Simulation summary

- hexagonal W₂Mo₃N₅ (P6̄m2, #187), -0.8% (0001) biaxial strain: PBEsol out-of-plane strain normal to (0001) 0.551 %
- Ge2PbSiN4 (I-4): PET-OMAD-S (machine-learned potential) lowest zone-center optical phonon frequency (negative if imaginary) -232.7 cm^-1
- cubic CuAlCr₄S₈ (F4̄3m, #216): PBE lattice parameter a 9.963 Å, volumetric mass density 3.728 g/cm³, mean nearest-neighbor separation 2.321 Å [observed: a = 9.941 Å (300 K, synchrotron powder XRD)]
- wurtzite cadmium sulfide (P6₃mc, #186): HSE06 theoretical E_gap 2.27 eV [observed: band gap = 2.4 eV (bulk)]
- rhombohedral K₄CdAsP (R3m, #160): optB86b-vdW theoretical E_gap 0.73 eV
- orthorhombic MgFeF₄ (Cmmm, #65): PBE volumetric mass density 3.620 g/cm³, mean nearest-neighbor separation 2.022 Å, lattice parameter a 6.766 Å, unit cell dimension b 6.871 Å, c 3.082 Å, avg. NN distance at the Fe site (6 neighbors) 2.095 Å
- wurtzite aluminum nitride (P6₃mc, #186), using the GaN cell parameters: PET-OMat-S+D3(BJ) (machine-learned potential) (remark: without LO-TO splitting) maximum zone-center phonon frequency (no LO-TO splitting) 644 cm^-1 [observed: AlN (F-43m): highest zone-centre phonon = 646 cm⁻¹ (film, infrared spectroscopic ellipsometry)]
- rhombohedral scandium oxide (Sc₂O₃) (R3m, #160), uniaxial [112̄0] strain of -1.2%: PBEsol mean strain normal to the load axis 0.476 %
- orthorhombic W₂SSe₃ (Pmn2₁, #31), -1.5% (001) biaxial strain: r2SCAN theoretical E_gap 1.00 eV
- orthorhombic Zr₃AlN (Cmcm, #63): PBE lattice parameter a 3.369 Å, unit cell dimension b 11.57 Å, c 9.015 Å, volumetric mass density 5.946 g/cm³, mean nearest-neighbor separation 2.399 Å, min. N–1NN distance 2.265 Å [observed: a = 3.369, b = 11.498, c = 8.982 Å (single crystal, single-crystal X-ray diffraction, on the paper's own axes)]
- hexagonal ruthenium diselenide (RuSe₂) (P6₃/mmc, #194): PBE+rVV10L mean atomic volume 20.4 A^3/atom [observed: RuSe2 (Pa-3): volume = 17.42 Å³/atom (diffraction)]
- cubic TiCo (Pm3̄m, #221), +1.5% biaxial strain in (001), no Poisson relaxation: r2SCAN (remark: without LO-TO splitting) maximum zone-center phonon frequency (no LO-TO splitting) 233 cm^-1